Computed values

Calculations on Ta₅Pt intermetallic (Cmmm) with r²SCAN yield a cell parameter a of 4.611 Å, a b-axis length of 13.51 Å, a unit cell dimension c of 3.348 Å, a volumetric mass density of 17.51 g cm⁻³, a mean NN distance of 2.796 Å and a mean nearest-neighbour (NN) distance of platinum for a coordination number of 14 of 3.010 Å.
Calculations on Mg₂VN₃ (magnesium vanadium nitride) (C2/c) with HSE06 yield a theoretical E_g (direct) of 1.804 eV.
With HSE06, we obtain for Au₂MnZrSe₄ (gold manganese zirconium selenide) (Fmm2) (remark: doubtful) a hole effective mass m_h* harmonically averaged over directions of 0.848 m_e.
Calculations on Mg3Zn2S5 (R-3m) with PBEsol yield a mean atomic volume of 16.8 Å^3/atom.
With LDA, we obtain for zinc-blende cupric oxide a mean atomic volume of 10.7 Å^3/atom. In the lab, CuO (C2/c) shows a volume of 10.13 Å³/atom (diffraction).
Calculations on Hg3Sb2I2 (P-1) with rVV10 (remark: doubtful: it relaxed to a cell whose proportions differ from the given one's by over 8%) yield a mean atomic volume of 37.3 Å^3/atom.
With r2SCAN+D3(BJ)+SOC, we obtain for Ba₂LaTaO₆ (barium lanthanum tantalum oxide) (C2/m) a mean atomic volume of 16.0 Å^3/atom.
With LDA, we obtain for HgCs₂GeSe₄ (I-4) a hole effective mass m_h* harmonically averaged over directions of 0.656 m_e and a maximum zone-centre vibrational frequency of the computational cell of 265.0 1/cm.
Calculations on W₂NbC₂N (Amm2) with SOGGA yield a mean atomic volume of 10.4 Å^3/atom.
Calculations on ε-indium(III) sulfide with PBEsol (remark: without LO-TO splitting) yield a highest Γ-point phonon frequency of 334 1/cm. As measured, In2S3 (tetragonal defect spinel, I41/amd) has a highest zone-centre phonon of 367 cm⁻¹ (Raman scattering).
With SCAN+rVV10, we obtain for Mo₂W₂S₇Se (P3m1) (under biaxial strain of +1.5% in the (0001) plane) a mean atomic volume of 18.8 Å^3/atom.
Calculations on RuTi₃CN (Imm2) with r2SCAN+SOC (remark: doubtful: it includes the strain energy of another functional's geometry) yield a ΔH_f of -0.84 eV per atom.
Calculations on ScHAt2 (P63/mmc) (on the lattice of YHAt2) with HSE06+D3 yield a theoretical E_g (direct) of 2.591 eV.
Calculations on HgMn₂SeTe₂ (Cm) with r2SCAN+rVV10 (remark: not the ground state) yield a magnetization M of 1.67 μ_B/atom.
With HSE06, we obtain for MgSn₅ intermetallic (Cmmm) (remark: doubtful: it relaxed to a cell whose proportions differ from the given one's by over 8%; without LO-TO splitting) a highest Γ-point phonon frequency of 154 1/cm.
Calculations on Ca₂LaNbO₆ (calcium lanthanum niobium oxide) (I4/m) with PBEsol yield an electron effective mass m* of 0.93 m_e.
With PBEsol, we obtain for MgPt4AgSb (P4/mmm) an electron-phonon resistivity at 300 K of 7.5 uOhm cm.
Calculations on PdNi8 (I4/mmm) with HISS yield a mean atomic volume of 12.5 Å^3/atom.
Calculations on Pt2IrSi3 (P4/mmm) with PBEsol yield a mean atomic volume of 13.9 Å^3/atom.
Calculations on TiTa₅C₃ (titanium tantalum carbide) (R3) with PBEsol+DMFT yield a long-time d-shell moment in the paramagnet (maximum over sites) of 0.082 Bohr magnetons, a maximum instantaneous local moment of a d shell of 1.535 Bohr magnetons and a mass enhancement m*/m of 1.023.
With r²SCAN, we obtain for Ca3Sc2O7 (I4/mmm) a wavenumber of the lowest-lying optical phonon at the Brillouin zone centre (negative if imaginary) of -125.6 1/cm.
Calculations on NaPS₂ (C2/c) with N12 yield a ΔH_f of -0.50 eV per atom.
With rVV10, we obtain for WMo2STe3Se2 (Cm) a hole effective mass m_h* harmonically averaged over directions of 1.236 m_e, a Voigt–Reuss–Hill shear modulus of 24.16 GPa, a modulus of elasticity (Hill average) of 60.78 GPa, a maximum zone-centre vibrational frequency of the computational cell of 351.4 1/cm, a mixing energy relative to WMo₂SSe₅ and WMo₂STe₅ in the Cm structure of 7.512 meV atom⁻¹ and a VRH Poisson's ratio of 0.258.
With PET-OMAD-S (machine-learned potential), we obtain for NaSbSSe (R3m) (remark: without LO-TO splitting) a highest Γ-point phonon frequency of 238 1/cm.
With LDA, we obtain for SbAs₃O₄F₄ (P1) a ΔH_f of -1.69 eV per atom.
Calculations on Sn₂Pb₃S₂Se₃ (R3m) (under biaxial strain of -1% in the (11-20) plane) with HISS+SOC yield a mean atomic volume of 27.2 Å^3/atom.
Calculations on chalcopyrite cadmium tin arsenide with r²SCAN yield a cell parameter a of 6.144 Å, a unit cell dimension c of 12.03 Å, a volumetric mass density of 5.574 g cm⁻³, a mean NN distance of 2.634 Å and a mean nearest-neighbour (NN) distance of tin for a coordination number of 4 of 2.626 Å. In experiments on it, a = 6.093, c = 11.936 Å (chalcopyrite, 300 K) and the density is 5.72 g/cm³ (chalcopyrite).
With HSE06, we obtain for LuRuIrGa₂ intermetallic (I-4m2) (cell parameters taken from LaRuIrGa₂) a theoretical VBM–CBM gap of 0.00 eV.
With r²SCAN, we obtain for VSi2 (Cmcm) a wavenumber of the lowest-lying optical phonon at the Brillouin zone centre (negative if imaginary) of 162.7 1/cm.
Calculations on CoNiAs (P-62m) with PET-OMat-S (machine-learned potential) yield a ΔH_f of -0.16 eV per atom.
With LDA, we obtain for LiS₈ (lithium sulfide) (P-1) (at 6 GPa) a mean atomic volume of 16.7 Å^3/atom.
Calculations on Nb₂Pd intermetallic (Fmmm) with OFR2 yield an average DOS within approximately ±0.2 eV of the Fermi level of 0.703 states/eV per atom and a mean magnitude of the group velocity on the Fermi surface of 5.090 10⁵ m/s.